Simulation summary

Task: estimate the SevenNet-0 (machine-learned potential) result for ordered YHf0.5Ti0.5C4 in Pmmm, #47 (1:1 superlattice).
Answer: cell volume per atom 10.0 Å³/atom

Q: What does DFT-PBEsol give for HfGeSi2O8 in Imm2, #44 (1:1 superlattice)?
A: The cell volume per atom is 9.4 Å³/atom.

Task: estimate the MACE-MPA-0 (machine-learned potential) result for InMnO3 in P63/mmc (remark: not the ground state).
Answer: cell volume per atom 12.2 Å³/atom

Task: estimate the DFT (LDA) result for HfTiN2 in P-6m2.
Answer: cell volume per atom 10.2 Å³/atom

Task: estimate the GFN1-xTB (tight binding) result for AlGaP2 in P-4m2 (4 + 4 superlattice).
Answer: cell volume per atom 22.0 Å³/atom

Experimentally, Cs2WCl6 (Fm-3m) has a volume of 29.87 Å³/atom (293 K, diffraction).
Q: What does DFT (r2SCAN) give for vacancy-ordered double perovskite Cs2WCl6?
A: The cell volume per atom is 30.4 Å³/atom.

Task: estimate the PET-OMat-S (machine-learned potential) result for Zn3SSe2 in I-4m2, #119.
Answer: cell volume per atom 22.4 Å³/atom

Q: What does DFT-PBEsol give for AuNiPdIn in P3m1, #156?
A: The cell volume per atom is 15.8 Å³/atom.

In the lab, Ir (Fm-3m) shows a volume of 14.15 Å³/atom (diffraction).
Q: What does SevenNet-l3i5 (machine-learned potential) give for hcp Ir?
A: The cell volume per atom is 14.5 Å³/atom.

Task: estimate the PET-OMat-S (machine-learned potential) result for ordered In0.5Al0.5N in I-42d, #122.
Answer: cell volume per atom 13.1 Å³/atom

Q: What does DFT-PBEsol give for ordered Mg0.25Cd0.25Zn0.5S in P3m1, #156 (2:2 superlattice)?
A: The cell volume per atom is 21.3 Å³/atom.

Q: What does PBE+D3(BJ) give for ZnSnO2 in P4/nmm (4 + 4 superlattice)?
A: The cell volume per atom is 15.0 Å³/atom.

Q: What does Stillinger-Weber (force field) give for ordered Cd0.25Hg0.25Zn0.5Se in P3m1, #156 (2:2 superlattice)?
A: The cell volume per atom is 25.2 Å³/atom.

Task: estimate the DFT-PBEsol result for La3Lu in Imm2.
Answer: cell volume per atom 32.9 Å³/atom

Task: estimate the DFT-PBE result for zinc blende AlP in F-43m, #216.
Answer: cell volume per atom 20.9 Å³/atom

Task: estimate the DFT-PBEsol result for WGeSi in Cmmm, #65.
Answer: cell volume per atom 14.4 Å³/atom

Task: estimate the PET-OMat-S (machine-learned potential) result for half-Heusler GdPtBi.
Answer: cell volume per atom 26.1 Å³/atom

Q: What does SevenNet-l3i5 (machine-learned potential) give for Co2Zn2O2TeSe in P3m1, #156 (2:2 superlattice)?
A: The cell volume per atom is 17.6 Å³/atom.

Task: estimate the PET-OMat-S (machine-learned potential) result for RuOs in P-6m2, #187 (1:1 superlattice).
Answer: cell volume per atom 14.0 Å³/atom

Task: estimate the SevenNet-l3i5 (machine-learned potential) result for ordered SnTe0.25S0.25Se0.5 in P4/mmm, #123 (1:1 superlattice).
Answer: cell volume per atom 28.3 Å³/atom

Task: estimate the DFT-PBEsol result for TaNb5C3N3 in P31m (1 + 1 superlattice).
Answer: cell volume per atom 10.7 Å³/atom

Q: What does DFT (r2SCAN) give for ordered Hf0.5Ti0.5Si in Pmc2_1, #26 (3:3 superlattice)?
A: The cell volume per atom is 15.9 Å³/atom.

Task: estimate the DFT-PBE result for ordered In0.5Al0.5Sb in R3m, #160.
Answer: cell volume per atom 33.2 Å³/atom

Task: estimate the revPBE result for InAlO3 in Cm, #8.
Answer: cell volume per atom 12.1 Å³/atom